Calculated properties

When Mg5ZnO6 (Cmmm) (at 2.5 GPa) is calculated with optB88-vdW, the CBM effective mass is 0.32 m₀.
When HfTaNb2C4 (C2/m) is calculated with DFT-PBEsol, the density of electronic states g(E) within roughly 0.2 eV on either side of the Fermi level is 0.313 states/eV per atom.
Experimentally, Nb (Im-3m) at ambient pressure has a volume of 18.56 Å³/atom (diffraction). We ran DFT-r2SCAN on bcc niobium metal (pressure: 10 GPa) and found that its volume is 17.1 A^3/atom.
When HfZrTiN3 (P3m1) is calculated with PET-OMat-S (machine-learned potential), the volume is 11.2 A^3/atom.
We ran DFT-HSE06 on VO2 (Fd-3m) and found that its total magnetic moment per atom is 0.33 μ_B/atom.
When NbTi3Si8 (Pmm2) is calculated with MACE-MPA-0 (machine-learned potential), the volume is 14.5 A^3/atom.
In experiments on CsCl (Pm-3m), the static permittivity is 7.2 (table mostly at 300 K). When alpha-CsCl (Pm-3m) is calculated with DFT (LDA), the static k value is 7.3.
We ran MACE-MPA-0 (machine-learned potential) on Co2PtSi6 (P-3m1) and found that its B0 is 173 GPa.
In experiments on RbCdCl3 (Pnma), the volume is 26.90 Å³/atom (diffraction). We ran PET-OMAD-S+D3(BJ) (machine-learned potential) on rubidium cadmium chloride (RbCdCl3) (P63mc) and found that its volume is 26.5 A^3/atom.
In the lab, Cs2AgSbCl6 (Fm-3m) shows a volume of 30.32 Å³/atom (213 K, diffraction). We ran PET-OMAD-S (machine-learned potential) on Cs2AgSbCl6 double perovskite (Fm-3m) and found that its volume is 29.6 A^3/atom.
In experiments on GaAs (F-43m) at ambient pressure, the volume is 22.59 Å³/atom (diffraction). We ran PBE+D3(BJ) on gallium(III) arsenide (GaAs) (P63/mmc) (pressure: 8 GPa) and found that its volume is 17.4 A^3/atom.
We ran GFN1-xTB (tight binding) on ordered Ga1.5Al0.5O3 (Cm) ((001) in-plane biaxial strain of +2%) and found that its ΔE vs. the undeformed cell is 6.923 meV per atom and its mean in-plane stress (negative in compression) is 4.875 GPa.
We ran DFT-r2SCAN on ZnSnO3 (R32) (at 5 GPa) and found that its hole effective mass (harmonic mean over directions) is 1.608 m₀.
When Pd8In3Bi (P-6m2) is calculated with MACE-MPA-0 (machine-learned potential) (remark: without LO-TO splitting), the top zone-centre optical mode is 174 1/cm.
When ScAlBN3 (P3m1) is calculated with r²SCAN+rVV10, the minimum optical phonon frequency ω_min at the Γ point (imaginary modes negative) is -71.71 1/cm.
We ran DFT-PBE on WTiO4 (P21/c) (+2% [100] uniaxial strain) and found that its volume is 11.2 A^3/atom.
When MgMnSeTe (Pm) is calculated with DFT-PBEsol, the total magnetic moment per atom is 0.00 μ_B/atom.
We ran DFT (LDA) on AgAl3 (P-6m2) (remark: without LO-TO splitting) and found that its top zone-centre optical mode is 319 1/cm.
We ran DFT-PBEsol on NbW2MoSi8 (Cmmm) (+3% biaxial strain in the (100) plane, other dimensions held) and found that its ΔE vs. the undeformed cell is 40.08 meV per atom and its mean in-plane stress (negative in compression) is 14.72 GPa.
We ran LAK on LiBSe2 (Cm) (remark: doubtful: it includes the strain energy of another functional's geometry) and found that its E_form is -0.45 eV/atom.
Measurements on LiMnO2 (Pmmn) find a volume of 9.23 Å³/atom (diffraction). We ran DFT-PBE on layered R-3m lithium manganese(III) oxide (remark: not the ground state) and found that its volume is 9.3 A^3/atom.
We ran r²SCANh on In6SbAs5 (P3m1) (-1% [0001] uniaxial strain) (remark: doubtful: the run may have ended in a false, metastable or unconverged electronic or spin state) and found that its computed Eg (direct) is 0.268 eV.
We ran DFT-PBEsol on SrV2P4O14 (P-1) (+1.5% [010] uniaxial strain) and found that its computed VBM–CBM gap is 0.00 eV.
We ran MACE-MPA-0 (machine-learned potential) on ZrTi3Si2Ge2 (Pm) and found that its minimum optical phonon frequency ω_min at the Γ point (imaginary modes negative) is 124.7 1/cm.
When hexagonal iron germanide (magnetic ordering: ferromagnetic) is calculated with DFT-PBEsol, the E_form is -0.20 eV/atom.
When MgMnS2 (P-4m2) is calculated with AM05+U, the maximum site-projected spin moment is 4.546 Bohr magnetons.
As measured, ZrGeO4 (I41/a) has a volume of 10.41 Å³/atom (diffraction). We ran DFT-r2SCAN on zirconium germanate (ZrGeO4) (R-3m) and found that its volume is 25.6 A^3/atom.
We ran DFT-PBEsol on ScNb3 (P2/m) and found that its smallest first-neighbour distance of niobium is 2.801 Å and its distance from niobium to the furthest atom in its first coordination sphere is 3.582 Å.
When ordered W0.5Mo0.5O3 (P4cc) is calculated with SevenNet-0 (machine-learned potential), the minimum optical phonon frequency ω_min at the Γ point (imaginary modes negative) is -59.40 1/cm.
We ran HSE06@PBE on ZrSnSSe3 (P3m1) ((0001) in-plane biaxial strain of -1.2%) and found that its computed Eg (direct) is 1.742 eV.
We ran DFT-PBE on Co12Ni8B6Sb3 (Fm-3m) and found that its volume is 10.4 A^3/atom.
When AgIn (Pm-3m) is calculated with PET-OMat-S (machine-learned potential), the energy per atom referenced to the P4/mmm structure is 37.92 meV per atom.